With PBE, we obtain for NbSiC2 (space group R3m) a volume of 12.4 Å³ per atom.

Calculations on hexagonal-diamond Ge with GFN1-xTB (tight binding) yield a volume of 24.3 Å³ per atom. In experiments on Ge (Fd-3m), the volume is 22.64 Å³/atom (298 K, diffraction).

With PET-OMat-S (machine-learned potential), we obtain for Cd₂SSe (space group P4/nmm) a volume of 22.3 Å³ per atom.

Calculations on BaCaH₄Ge₂O₈ (space group I-4) with MACE-MPA-0 (machine-learned potential) yield a volume of 12.0 Å³ per atom.

With PET-OMat-S (machine-learned potential), we obtain for Al3In3Ga2P6As2 (space group P1) a volume of 23.5 Å³ per atom.

Calculations on TiTaV₂O₈ (space group P2/m) with PBE yield a volume of 10.8 Å³ per atom.

Calculations on InBAsBi (space group R3m) with PET-OMat-S (machine-learned potential) yield a volume of 25.5 Å³ per atom.

Calculations on HfNbC₂ (space group R-3m) with PBE yield a volume of 11.9 Å³ per atom.

With PET-OMat-S+D3(BJ) (machine-learned potential), we obtain for Cd₄Ca₄As₃PCl₄ (space group P-6m2) a volume of 27.8 Å³ per atom.

With SevenNet-l3i5 (machine-learned potential), we obtain for Ca3AsPO8 (space group R3m) a volume of 12.5 Å³ per atom.

With PBEsol, we obtain for AgGaSeTe (space group P3m1) a volume of 22.0 Å³ per atom.

Calculations on zinc-blende ZnS (space group F-43m) with PBE+D3(BJ) yield a volume of 19.5 Å³ per atom. In experiments on it, the volume is 19.84 Å³/atom (diffraction).

With PBEsol, we obtain for MnFeNi (space group I4mm) (remark: doubtful) a volume of 10.5 Å³ per atom.

Calculations on TiCrO₄ (space group Pmn2₁) with PBEsol yield a volume of 10.7 Å³ per atom.

Calculations on ScAlN₂ (space group C2/m) with PBE yield a volume of 10.1 Å³ per atom.

With PET-OMAD-S (machine-learned potential), we obtain for MoP (space group P6₃/mmc) a volume of 14.1 Å³ per atom. Experiment gives MoP (P-6m2) a volume of 14.35 Å³/atom (diffraction).

With MACE-MPA-0 (machine-learned potential), we obtain for Fe₃CoPdNi (space group Amm2) a volume of 12.3 Å³ per atom.

Calculations on SnSi₅Ge₆ (space group Cm) with PET-OMat-S (machine-learned potential) yield a volume of 23.1 Å³ per atom.

With PBE+D3(BJ), we obtain for GaP a volume of 20.7 Å³ per atom. Experiment gives it a volume of 20.24 Å³/atom (diffraction).

Calculations on Janus SnSSe (space group P3m1) with LDA yield a volume of 23.0 Å³ per atom.

Calculations on Zr₃C₂N (space group P6₃22) with PET-OMat-S (machine-learned potential) yield a volume of 12.8 Å³ per atom.

With PBE+D3(BJ), we obtain for δ-GaSe a volume of 24.5 Å³ per atom. Measurements on GaSe (P63mc) find a volume of 24.41 Å³/atom (diffraction).

With PBEsol, we obtain for InH₃O₃ (space group P6₃/m) a volume of 9.1 Å³ per atom.

With LDA, we obtain for InGaMgO₄ (space group R3m) a volume of 11.5 Å³ per atom.

Calculations on LiAg₂ (space group P2/m) with MACE-MPA-0 (machine-learned potential) yield a volume of 17.0 Å³ per atom.

Calculations on ScAlO₃ (space group R3c) with SevenNet-0 (machine-learned potential) yield a volume of 10.1 Å³ per atom. In the lab, ScAlO3 (Pnma) shows a volume of 9.30 Å³/atom (293 K, diffraction).

Calculations on Ga₄AlP₅ (space group Imm2) with PBE+D3 yield a volume of 20.9 Å³ per atom.

Calculations on Sn₄S₅Te₃ (space group Pm) with PBE+D3(BJ) yield a volume of 25.7 Å³ per atom.

With PET-OMAD-S (machine-learned potential), we obtain for Ga₇As₄Sb₃ (space group R3) a volume of 25.0 Å³ per atom.

Calculations on ZnAl2Se4 (space group C2) with r2SCAN yield a volume of 24.1 Å³ per atom. When ZnAl2Se4 (I-4) is measured, the volume is 23.58 Å³/atom (diffraction).

With PBE, we obtain for Sc₂GaAlO₆ (space group R3) a volume of 10.5 Å³ per atom.

With PBEsol, we obtain for InAlN2 (space group Pmn21) a volume of 12.7 Å³ per atom.